cubic CsPbBr3 (space group No. 221)
functional: GGA-PBE
G_H: 8.01 GPa
E_Hill: 21.01 GPa
elastic stiffness constant C11: 42.89 GPa
elastic stiffness constant C12: 6.56 GPa
elastic stiffness constant C44: 4.29 GPa
measured: C44 2.45 GPa (at 420 K, by inelastic neutron scattering, on a single crystal); CsPbBr3 (Pnma): Young's modulus 15.8 GPa

Zn4S2SeTe (space group No. 156)
functional: SevenNet-0+D3(BJ) (machine-learned potential)
G_H: 19.38 GPa
E_Hill: 52.94 GPa
elastic stiffness constant C11: 92.99 GPa
elastic stiffness constant C12: 56.70 GPa
elastic stiffness constant C13: 45.24 GPa
elastic stiffness constant C33: 110.6 GPa

InAlN2 (space group No. 156)
functional: PET-OMAD-S (machine-learned potential)
G_H: 70.64 GPa
E_Hill: 184.6 GPa
elastic stiffness constant C11: 252.6 GPa
elastic stiffness constant C12: 115.1 GPa
elastic stiffness constant C13: 94.34 GPa
elastic stiffness constant C33: 325.2 GPa

Ba3V2O7 (space group No. 139)
functional: GGA-PBE
G_H: 59.78 GPa
E_Hill: 152.1 GPa
elastic stiffness constant C11: 189.7 GPa
elastic stiffness constant C12: 84.78 GPa
elastic stiffness constant C13: 71.18 GPa
elastic stiffness constant C33: 171.9 GPa

CSi3 (space group P3m1)
functional: GFN1-xTB (tight binding)
G_H: 63.10 GPa
E_Hill: 160.1 GPa
elastic stiffness constant C11: 191.5 GPa
elastic stiffness constant C12: 60.59 GPa
elastic stiffness constant C13: 67.23 GPa
elastic stiffness constant C33: 281.6 GPa

YHfCu2Si4 (space group P4mm)
functional: PET-MAD-S 1.6 (machine-learned potential)
G_H: 74.35 GPa
E_Hill: 182.5 GPa
elastic stiffness constant C11: 190.4 GPa
elastic stiffness constant C12: 65.19 GPa
elastic stiffness constant C13: 81.18 GPa
elastic stiffness constant C33: 168.3 GPa

Heusler TiCo2Sn (space group No. 225)
functional: SevenNet-0 (machine-learned potential)
G_H: 15.00 GPa
E_Hill: 43.67 GPa
elastic stiffness constant C11: 165.6 GPa
elastic stiffness constant C12: 162.7 GPa
elastic stiffness constant C44: 43.27 GPa
isotropic Poisson ratio (VRH): 0.456

RbNbSe3 (space group Amm2)
functional: SevenNet-l3i5 (machine-learned potential)
G_H: 12.04 GPa
E_Hill: 33.12 GPa
isotropic Poisson ratio (VRH): 0.375
polycrystalline longitudinal sound velocity: 3.535 km/s
v_t (polycrystal): 1.581 km/s
θ_D from the mean sound velocity: 173.6 K

CrCo2 (space group No. 139)
functional: PET-OMat-S (machine-learned potential)
G_H: 110.7 GPa
E_Hill: 272.5 GPa
isotropic Poisson ratio (VRH): 0.231
polycrystalline longitudinal sound velocity: 6.007 km/s
v_t (polycrystal): 3.553 km/s
θ_D from the mean sound velocity: 531.3 K

calcite-type GaBO3
functional: GGA-PBEsol
G_H: 107.2 GPa
E_Hill: 273.3 GPa
elastic stiffness constant C11: 427.6 GPa
elastic stiffness constant C12: 160.4 GPa
elastic stiffness constant C13: 108.7 GPa

SnGe2SiO8 (space group No. 44)
functional: rigid-ion Morse (force field)
G_H: 74.65 GPa
E_Hill: 204.6 GPa

Cu3Au-type TiZn3
functional: MACE-MPA-0 (machine-learned potential)
G_H: 62.51 GPa
E_Hill: 159.3 GPa
elastic stiffness constant C11: 167.4 GPa
elastic stiffness constant C12: 92.53 GPa
elastic stiffness constant C44: 88.12 GPa
isotropic Poisson ratio (VRH): 0.274

ZrNiSi2 (space group P4/mmm)
functional: PET-OMat-S (machine-learned potential)
G_H: 55.10 GPa
E_Hill: 144.8 GPa
elastic stiffness constant C11: 178.6 GPa
elastic stiffness constant C12: 114.8 GPa
elastic stiffness constant C13: 92.33 GPa
elastic stiffness constant C33: 211.0 GPa

MnPd2Sb (space group Pm-3m)
functional: PET-OMat-S (machine-learned potential)
G_H: 20.19 GPa
E_Hill: 57.17 GPa
ω_max(Γ) of the simulation cell: 210.9 cm-1
energy relative to the ordered Fm-3m structure: 53.25 meV/atom
isotropic Poisson ratio (VRH): 0.416

TiTaRuAl (space group No. 99)
functional: PET-OMat-S (machine-learned potential)
G_H: 64.62 GPa
E_Hill: 170.2 GPa
elastic stiffness constant C11: 298.3 GPa
elastic stiffness constant C12: 82.40 GPa
elastic stiffness constant C13: 129.5 GPa
elastic stiffness constant C33: 159.5 GPa

ScInBi2O6 (space group No. 146)
functional: MACE-MPA-0 (machine-learned potential)
G_H: 37.13 GPa
E_Hill: 97.06 GPa
elastic stiffness constant C11: 164.0 GPa
elastic stiffness constant C12: 88.02 GPa
elastic stiffness constant C13: 39.85 GPa
elastic stiffness constant C33: 118.3 GPa